Net moment: theory against experiment

L12 FeNi3 (Pm-3m)
- calculated, DFT-r2SCAN: 1.319 μB/atom
- calculated, DFT-PBEsol: 1.179 μB/atom
- calculated, DFT-HSE06: 1.522 μB/atom
- calculated, TM: 1.226 μB/atom
- calculated, DFT-PBE: 1.189 μB/atom
- lab: 1.2 μB (saturation moment per atom, Cu3Au type, 0 K, ordered state)

Th3P4-type Np3As4 (I-43d)
- calculated, DFT-PBE: 1.306 μB/atom
- lab: 0.57 μB (saturation moment per atom, magnetization)

LaCrSb3 (Pbcm)
- calculated, DFT (LDA): 0.431 μB/atom
- calculated, DFT-r2SCAN: 0.546 μB/atom
- calculated, r2SCAN+rVV10: 0 μB/atom
- calculated, DFT-PBE: 0.471 μB/atom
- lab: 0.322 μB/atom (roughly, in 5 T along the easy axis, at 2 K, by SQUID magnetometry, on a single crystal)

FeCoRuGe (F-43m)
- calculated, DFT-r2SCAN: 1.25 μB/atom
- calculated, DFT-PBE: 1.195 μB/atom
- lab: 1.25 μB (saturation moment per atom, 5 K, isothermal magnetisation)

DyAgSb2 (P4/nmm)
- calculated, HISS: 1.239 μB/atom
- calculated, DFT-r2SCAN: 1.198 μB/atom
- calculated, DFT-HSE06: 1.238 μB/atom
- calculated, MS-B86bl: 1.176 μB/atom
- calculated, DFT-PBEsol: 1.169 μB/atom
- lab: 2.525 μB (saturation moment per atom, in a saturating field, in the basal plane, 2 K, magnetisation)

MnFeCoGa (F-43m)
- calculated, DFT-PBEsol: 0.762 μB/atom
- calculated, optB88-vdW: 0.76 μB/atom
- calculated, DFT-r2SCAN: 1.468 μB/atom
- calculated, DFT-PBE: 0.763 μB/atom
- lab: 0.8025 μB (saturation moment per atom, 5 K, SQUID magnetometry)

Co2Sn (P63/mmc)
- calculated, DFT-PBEsol: 0.394 μB/atom
- calculated, LAK: 0.996 μB/atom
- calculated, DFT-r2SCAN: 0.791 μB/atom
- calculated, DFT (LDA): 0.43 μB/atom
- lab: 0.2667 μB (saturation moment per atom, polycrystal, 10 K, magnetometry)

USbSe (P4/nmm)
- calculated, DFT (LDA): 0.841 μB/atom
- calculated, DFT-r2SCAN: 0.932 μB/atom
- calculated, DFT-HSE06: 0.941 μB/atom
- calculated, DFT-PBEsol: 0.864 μB/atom
- calculated, HSEsol: 0.972 μB/atom
- lab: 0.56 μB (saturation moment per atom, 5 K, spontaneous moment from easy-axis magnetisation)

Mn2CoSb (F-43m)
- calculated, DFT-PBEsol: 1.001 μB/atom
- calculated, vdW-DF-cx: 1 μB/atom
- calculated, DFT-r2SCAN: 0 μB/atom
- calculated, DFT (LDA): 1.002 μB/atom
- calculated, PBEsol+SOC: 1 μB/atom
- lab: 0.98 μB (saturation moment per atom, polycrystal, 5 K, SQUID)

VMnFeAl (F-43m)
- calculated, DFT (LDA): 0.156 μB/atom
- calculated, DFT-r2SCAN: 1.02 μB/atom
- calculated, rev-vdW-DF2: 0.243 μB/atom
- calculated, DFT-PBEsol: 0.24 μB/atom
- calculated, PBEsol+SOC: 0.24 μB/atom
- lab: 0.21 μB (saturation moment per atom, quaternary Heusler with Fe/Mn disorder, 3 K, isothermal magnetization)

GdFeSi (P4/nmm)
- calculated, BEEF-vdW: 2.48 μB/atom
- calculated, DFT-PBEsol: 2.448 μB/atom
- calculated, r2SCAN+rVV10: 1.803 μB/atom
- calculated, DFT-r2SCAN: 1.797 μB/atom
- calculated, DFT-PBE: 0 μB/atom
- lab: 2.37 μB (saturation moment per atom, PbFCl type)

rock-salt HoN
- calculated, r2SCAN+rVV10: 2 μB/atom
- calculated, DFT-PBEsol: 2.002 μB/atom
- calculated, DFT-PBE: 2.002 μB/atom
- calculated, DFT (LDA): 2.001 μB/atom
- calculated, WC: 2.034 μB/atom
- lab: 4.6 μB (saturation moment per atom, 0 K)

SmCd (Pm-3m)
- calculated, DFT-r2SCAN: 2.972 μB/atom
- calculated, WC: 3.009 μB/atom
- calculated, DFT-PBEsol: 3.122 μB/atom
- calculated, DFT-PBE: 2.999 μB/atom
- lab: 0.025 μB (saturation moment per atom, polycrystal, 77 K, magnetization)

NpAl2 (Fd-3m)
- calculated, DFT (LDA): 1.329 μB/atom
- calculated, DFT-PBEsol: 1.372 μB/atom
- calculated, PBEsol+SOC: 1.197 μB/atom
- calculated, DFT-HSE06: 1.453 μB/atom
- calculated, DFT-r2SCAN: 0 μB/atom
- lab: 0.4033 μB (saturation moment per atom, bulk magnetization)
- lab: 0.533 μB (saturation moment per atom, 0 K)

EuZn2Ge2 (I4/mmm)
- calculated, DFT-HSE06: 1.417 μB/atom
- calculated, DFT-PBEsol: 1.388 μB/atom
- calculated, DFT-PBE: 1.399 μB/atom
- calculated, mBEEF: 1.427 μB/atom
- calculated, DFT-r2SCAN: 1.398 μB/atom
- lab: 1.32 μB (saturation moment per atom, powder, in a saturating field, 2 K, magnetization at 5.5 T)

Sr2MnReO6 (P21/c)
- calculated, r2SCAN+rVV10: 0.35 μB/atom
- calculated, DFT-r2SCAN: 0.366 μB/atom
- calculated, r2SCAN+U: 0.4 μB/atom
- lab: 0.28 μB (saturation moment per atom, double perovskite, 4.2 K, at 5 T)